formula & symmetry & case & measured & method & remark & result \\
\hline
ScInO$_{3}$ & P3m1 & lattice parameters set to LaScO$_{3}$ values & - & SevenNet-0 (machine-learned potential) & without LO-TO splitting & highest optical phonon frequency at Γ 579 1/cm \\
NiPtCoW & Pmmm & - & - & PET-OMat-S (machine-learned potential) & - & atomic volume 13.1 Å^3/atom \\
Ba3In2O5F2 & I4/mmm & - & - & DFT (PBEsol) & - & atomic volume 16.5 Å^3/atom \\
Hg$_{3}$AuO$_{2}$ & Pmma & - & - & PBE+D3(BJ) & - & D$_{calc}$ 12.22 g cm⁻³; mean nearest-neighbour distance 2.204 Å; cell parameter a 6.557 Å; b-axis length 6.969 Å; lattice parameter c 4.940 Å; ⟨d$_{NN}$⟩ (Au site, 2-fold coordination) 2.055 Å \\
Bi$_{4}$HgNiRb$_{6}$ & Pmmn & - & - & DFT (PBE) & - & cell parameter a 5.843 Å; b-axis length 15.88 Å; lattice parameter c 12.02 Å \\
BaFe2TiO6 & R3 & - & - & DFT (PBE) & - & net magnetic moment μ 0.00 μB per atom \\
IrO2 & P42/mnm & -1% uniaxial strain along [001] & unstrained IrO2 (P42/mnm): volume 10.68 Å³/atom (diffraction) & SCAN & - & atomic volume 10.6 Å^3/atom \\
α-BeCl2 & Ibam & - & volume 22.58 Å³/atom (diffraction) & DFT-LDA & - & atomic volume 20.2 Å^3/atom \\
NiCoRu & C2/m & -1.5% strain applied along the [010] axis & - & r2SCAN meta-GGA & - & cell parameter a 9.349 Å; b-axis length 2.591 Å; lattice parameter c 6.038 Å; D$_{calc}$ 10.30 g cm⁻³; mean nearest-neighbour distance 2.478 Å; shortest Ru–neighbor distance in the first coordination shell 2.556 Å \\
SiSn & C2/c & - & - & DFT-LDA & - & electronic density of states near the Fermi level (within about 0.2 eV) 0.201 states/eV per atom \\
Zn$_{4}$CdSSe$_{4}$ & Imm2 & - & - & DFT (PBEsol) & - & hole effective mass (harmonic mean over directions) 0.242 m0 \\
rock-salt AgCl & Fm-3m & +3% uniaxial strain along [001] & unstrained AgCl (Fm-3m): volume 21.33 Å³/atom (diffraction) & r2SCAN meta-GGA & - & atomic volume 21.5 Å^3/atom \\
Sn$_{7}$Si & P3m1 & ε$_{biax}$ = +1.5% in the (0001) plane, all other strains zero & - & DFT (PBEsol) & - & strain energy E$_{s}$ 4.770 meV atom⁻¹; direction-averaged in-plane stress σ$_{ip}$ (positive for tension) 1.510 GPa \\
FeAgLiTe$_{2}$ & C2/m & - & - & DFT (PBEsol) & not the ground state & ⟨d$_{NN}$⟩ (Fe site, 6-fold coordination) 2.678 Å \\
Ag2In2SeS3 & C2 & - & - & AM05 & - & calculated band gap 0.25 eV \\
CoCu & P-6m2 & -1.6% biaxial strain in the (10-10) plane & - & WC & - & electronic density of states near the Fermi level (within about 0.2 eV) 1.042 states/eV per atom; average Fermi velocity 3.105 10⁵ m/s; spin polarisation near the Fermi level -66.14 %; maximum site-projected spin moment 1.611 μ_B \\
Hf$_{2}$SrBaO$_{6}$ & P4/mmm & +2% strain applied along the [110] axis & - & r2SCAN meta-GGA & - & cell parameter a 4.162 Å; lattice parameter c 8.244 Å; D$_{calc}$ 7.886 g cm⁻³; mean nearest-neighbour distance 2.231 Å; shortest Hf–neighbor distance in the first coordination shell 2.034 Å; longest Hf bond length in the first coordination shell 2.088 Å \\
NbTaN$_{2}$ & C2/m & under biaxial strain of +3% in the (001) plane & - & DFT (PBE) & - & electronic density of states near the Fermi level (within about 0.2 eV) 0.197 states/eV per atom; strain energy E$_{s}$ 36.29 meV atom⁻¹; direction-averaged in-plane stress σ$_{ip}$ (positive for tension) 17.05 GPa \\
GeH$_{2}$ (germanium dihydride) & P2$_{1}$2$_{1}$2$_{1}$ & - & - & HSE06@PBE & - & calculated minimum direct band gap 1.949 eV \\
WTiCN & P2/m & - & - & r2SCAN meta-GGA & - & ΔE$_{f}$ -0.76 eV/atom \\
WLa$_{2}$MgO$_{6}$ & R-3 & - & - & SevenNet-l3i5 (machine-learned potential) & - & atomic volume 13.1 Å^3/atom \\
WMoNi2 & Pmm2 & +1.6% biaxial strain in the (100) plane, other dimensions held & - & DFT-LDA & doubtful & average Fermi velocity 3.231 10⁵ m/s \\
GaAl$_{2}$PAs$_{2}$ & Immm & at a pressure of 2 GPa & - & r2SCAN meta-GGA & - & calculated band gap 0.00 eV \\
Sn$_{2}$VSr$_{3}$O$_{9}$ & C2/c & - & - & PBE+U & - & ΔE$_{f}$ -2.71 eV/atom \\
NaK$_{5}$Te$_{3}$ & P-62m & - & - & r2SCAN meta-GGA & - & D$_{calc}$ 2.525 g cm⁻³; mean nearest-neighbour distance 3.279 Å; cell parameter a 9.564 Å; lattice parameter c 4.993 Å; mean radius of the first coordination shell around the tellurium site 2.931 Å \\
HgCd3S2Se2 & P3m1 & -1% biaxial strain in the (0001) plane & - & MACE-MPA-0 (machine-learned potential) & - & strain energy E$_{s}$ 1.400 meV atom⁻¹; direction-averaged in-plane stress σ$_{ip}$ (positive for tension) -0.795 GPa \\
AlGaO$_{3}$ & R-3 & - & - & DFT (PBE) & - & atomic volume 9.5 Å^3/atom \\
SrH$_{2}$ (strontium dihydride) & Pnma & lattice parameters set to BaH$_{2}$ values & - & DFT (PBEsol) & - & minimum optical phonon frequency ω$_{min}$ at the Γ point (imaginary modes negative) 51.05 1/cm; ⟨ε$_{∞}$⟩ 4.084; zero-frequency electronic refractive index (directional average) 2.021 \\
Ge$_{7}$C & Amm2 & - & - & GFN1-xTB (tight binding) & - & atomic volume 21.5 Å^3/atom \\
WSi3O8 & C2 & +2% uniaxial strain along [001] & - & DFT (PBEsol) & - & cell parameter a 7.888 Å; b-axis length 6.207 Å; lattice parameter c 8.143 Å; D$_{calc}$ 3.300 g cm⁻³; mean nearest-neighbour distance 1.645 Å; shortest W–neighbor distance in the first coordination shell 1.870 Å \\
Mo$_{3}$LiS$_{6}$ & P-3m1 & - & - & PET-OMat-S (machine-learned potential) & doubtful: it includes the strain energy of another functional's geometry & ΔE$_{f}$ -0.68 eV/atom \\
ZnMg$_{5}$S$_{6}$ & C2/m & - & - & WC & - & atomic volume 17.5 Å^3/atom \\